## ordered Cd<sub>0.5</sub>Zn<sub>0.5</sub>Te (P-4m2, #115)
GGA-PBE results
calculated smallest direct gap: 0.657 eV

## stishovite (SiO<sub>2</sub>)
GGA-PBE results
remark: doubtful
energy relative to the P3121 structure: 185.7 meV/atom

## MgSnO2 (P4/nmm)
rev-vdW-DF2 results
hole mass (harmonic mean over directions): 1.102 m_e

## ordered Hf<sub>0.25</sub>Zr<sub>0.75</sub>O<sub>2</sub> (R-3m, #166)
r²SCAN results
mean electron effective mass: 0.93 m_e

## BiSe (Fm-3m)
MACE-MPA-0 (machine-learned potential) results
remark: doubtful: it includes the strain energy of another functional's geometry
energy relative to the P-3m1 structure: 154.2 meV/atom

## Ge1 Mn1 O4 (Cmmm, #65), applied [001]–[010] shear of +3%
GGA-PBE results
net magnetic moment: 0.00 μB/atom

## Ag3 P7 Sn1 (P2<sub>1</sub>/m, #11), under biaxial strain of +3% in the (001) plane, other dimensions fixed
PET-MAD-S 1.6 (machine-learned potential) results
energy relative to the unstrained cell: 16.68 meV/atom
mean in-plane stress, positive in tension: 4.095 GPa

## NbW2C2N (P3m1)
DFT-LDA results
volume: 10.3 Å³/atom

## cubic Ti<sub>2</sub>C, under biaxial strain of +1% in the (001) plane, other dimensions fixed
DFT-LDA results
density of states within about 0.4 eV of the Fermi level: 0.529 states/eV per atom

## ordered Ta<sub>0.2</sub>Nb<sub>0.8</sub>As (C2/m, #12)
r²SCAN results
calculated band gap: 0.00 eV

## Ge2 La1 Mg2 (P-3m1, #164)
LAK results
density of states within about 0.2 eV of the Fermi level: 0.509 states/eV per atom

## Li2 Nb1 O6 Ta1 (R3, #146), (0001) biaxial strain, ε = -1.6%
GGA-PBEsol results
calculated band gap: 3.60 eV

## Co1 Ge4 Ni1 Pd2 (Pm, #6), (001) biaxial strain, ε = +2%
GGA-PBEsol results
density of states within about 0.2 eV of the Fermi level: 0.343 states/eV per atom
energy relative to the unstrained cell: 7.301 meV/atom
mean in-plane stress, positive in tension: 4.005 GPa

## Fe3 Ni1 P1 (Pm-3m, #221)
DFT-LDA results
net magnetic moment: 1.04 μB/atom

## Ge2 O6 Ti1 Zr1 (R3m, #160)
GGA-PBE results
formation energy: -2.30 eV/atom

## ordered AlP<sub>0.5</sub>As<sub>0.5</sub> (P-4m2, #115), under biaxial strain of +2.4% in the (001) plane, other dimensions fixed
HSE06@PBE results
calculated smallest direct gap: 2.115 eV

## Al2 Fe1 La3 O9 (P4/mmm, #123), uniaxially strained by -1.5% along [001]
GGA-PBE results
remark: doubtful: the k-mesh, or the interpolation on it, may be too coarse
spin polarisation near the Fermi level: -62.77 %
largest spin moment on one atom: 2.118 μB

## Al3 As2 Sb1 (P3m1, #156)
GGA-PBEsol results
remark: without LO-TO splitting
highest zone-center phonon frequency: 367 cm-1

## F6 K2 Tl1 V1 (Fm-3m, #225)
GGA-PBE results
net magnetic moment: 0.20 μB/atom

## HfO2 (P42/nmc), at 3 GPa
DFT-LDA results
remark: without LO-TO splitting
highest zone-center phonon frequency: 696 cm-1
expt.: HfO2 (monoclinic, P21/c) at ambient pressure: highest zone-centre phonon = 774 cm⁻¹ (highest Raman-active mode, Raman spectroscopy)

## Al1 As3 Ga2 (Imm2, #44), (001) biaxial strain, ε = +1.6%
GGA-PBEsol results
remark: without LO-TO splitting
highest zone-center phonon frequency: 346 cm-1

## Ge1 Si11 (Pmm2, #25), uniaxially strained by +1% along [010]
Tersoff (force field) results
remark: without LO-TO splitting
highest zone-center phonon frequency: 530 cm-1

## Al2 Ga1 N4 Sc1 (P4/mmm, #123)
PET-OMat-S (machine-learned potential) results
volume: 9.7 Å³/atom

## Mn1 S2 (Pa-3, #205)
GGA-PBE results
net magnetic moment: 0.34 μB/atom

## h-BN, (0001) biaxial strain, ε = -1%
rev-vdW-DF2 results
volume: 8.7 Å³/atom
expt.: unstrained BN (P63/mmc): volume = 9.04 Å³/atom (diffraction)

## 3R-LiTiS<sub>2</sub> (R-3m, #166)
GGA-PBEsol results
calculated band gap: 0.00 eV

## Al9 Fe2 Mn1 Y1 (C2/m, #12)
GGA-PBE results
largest spin moment on one atom: 1.420 μB

## Ag2 Bi1 P1 S4 (C2/m, #12)
PET-OMat-S+D3(BJ) (machine-learned potential) results
bulk modulus: 73 GPa

## Al1 Co8 W3 (R3m, #160)
GGA-PBE results
volume: 12.0 Å³/atom

## Nb1 S4 Ti1 (Pmn2<sub>1</sub>, #31)
GGA-PBEsol results
volume: 18.5 Å³/atom

## Hf1 Nb2 Si8 Ta1 (Imm2, #44)
GGA-PBE results
remark: doubtful: it includes the strain energy of another functional's geometry
formation energy: -0.39 eV/atom

## Co2 Ni3 Pd1 (P3m1, #156), (0001) biaxial strain, ε = -3%
GGA-PBEsol results
net magnetic moment: 0.92 μB/atom